Simulation summary

| Formula | Symmetry | System | Functional | Remark | Result | measured |
|---|---|---|---|---|---|---|
| In3Ga2P2Sb3 | C2, No. 5 | Sn substitutional on In (site 1 of 2), on 1 of 9 sublattice sites | r2SCAN+rVV10 | - | calculated width of the largest electronic gap close to EF 0.406 eV; calculated electronic gap between occupied and empty levels 0.000 eV | - |
| KAgSe(100) surface | P4/nmm, No. 129 | 8.9 Å slab | HSEsol | - | EA 2.59 eV | - |
| Nb2MnPd | P4/mmm | (110) surface, 4.1 Å film | DFT-r2SCAN | - | DOS near EF (about ±0.2 eV) 1.073 states/eV per atom | - |
| Mg3Y3Rh2Zn | P31m, No. 157 | neutral Mg monovacancy, 27-atom cell, chemical potentials of the pure elements | r2SCAN+rVV10 | - | energy of formation 0.60 eV | - |
| Hf4MoPd | P4/mmm, No. 123 | - | DFT-r2SCAN | - | average volume per atom 19.2 A^3/atom | - |
| TiCo2Al | - | (100) surface slab, thickness ≈ 9 Å, indices referred to the ordered cell, Ga substituted for the outermost Al | MS0 | doubtful | spin polarization near the Fermi level -15.29 %; maximum local spin moment 1.349 μB | - |
| Na5InS4 | P21/m, No. 11 | - | PET-MAD-S 1.6 (machine-learned potential) | - | E_form -1.26 eV atom⁻¹ | - |
| Hf4TiS4Se6 | P3m1, No. 156 | neutral Se self-interstitial, 45-atom cell, chemical potentials of the pure elements | r2SCAN+D3(BJ) | - | energy of formation 1.89 eV | - |
| Y4CuSeS2 | P2/m, No. 10 | Cl substitutional on Se, on 1 of 4 sublattice sites | PET-OMat-S (machine-learned potential) | - | ΔE_sub 0.57 eV | - |
| Y5ScSb6 | C2/m, No. 12 | - | BLYP | - | DOS near EF (about ±0.4 eV) 0.151 states/eV per atom | - |
| BaIrGaO6(11-20) surface | P312, No. 149 | 7.8 Å slab | DFT-HSE06 | - | calculated band gap 1.06 eV | - |
| Pt2Si | P31m, No. 157 | Sb substitutional on Pt (11-fold site), on 1 of 18 sublattice sites | DFT-PBEsol | - | cell length a 6.492 angstrom; unit cell dimension c 3.655 angstrom; average distance from the impurity site to the 11 nearest atoms 2.935 angstrom; change in average atomic volume 2.671 % | - |
| AgZn2AlSe4 | I-42m, No. 121 | - | vdW-DF-cx | doubtful: it includes the strain energy of another functional's geometry | E_form -0.59 eV atom⁻¹ | - |
| D019 MoCo3 | - | - | DFT-PBEsol | - | cell length a 5.035 angstrom; unit cell dimension c 4.029 angstrom | a = 5.125, c = 4.112 Å (diffraction) |
| MoSn3S4Te4 | Cm, No. 8 | neutral Mo self-interstitial, calculated in a cell of 24 atoms | MVS | - | DOS near EF (about ±0.4 eV) 0.312 states/eV per atom | - |
| Lu4CS3 | Cmmm, No. 65 | - | PET-OMAD-S (machine-learned potential) | - | E_form -1.57 eV atom⁻¹ | - |